{"formula": "MoSrS3", "sg": "#221", "case": "at a pressure of 6 GPa", "xc": "r²SCAN+SOC", "mean atomic volume [Å^3/atom]": 20.3}
{"formula": "H-type La2Si2O7", "case": "uniaxial [010] strain of -0.8%", "xc": "PBEsol", "mean atomic volume [Å^3/atom]": 12.9, "experiment": "unstrained La2Si2O7 (P-1): volume 13.17 Å³/atom (diffraction)"}
{"formula": "In2Sr6O", "sg": "#225", "xc": "PBEsol", "mean atomic volume [Å^3/atom]": 32.5}
{"formula": "CdZn7Ba2", "sg": "#115", "xc": "r2SCAN", "mean atomic volume [Å^3/atom]": 22.8}
{"formula": "Zn6CdSe7", "sg": "#160", "case": "+1.5% (0001) biaxial strain", "xc": "r²SCAN+D3(BJ)", "mean atomic volume [Å^3/atom]": 23.6}
{"formula": "Ga3InP4", "sg": "#156", "xc": "r²SCAN+rVV10", "mean atomic volume [Å^3/atom]": 21.4}
{"formula": "CsCl-type RuV", "case": "at a pressure of 8 GPa", "xc": "MS-PBEl", "mean atomic volume [Å^3/atom]": 13.0, "experiment": "RuV (Pm-3m) at ambient pressure: volume 13.50 Å³/atom (diffraction)"}
{"formula": "Pd3Au", "sg": "#65", "case": "at a pressure of 4.5 GPa", "xc": "optB88-vdW", "mean atomic volume [Å^3/atom]": 15.7}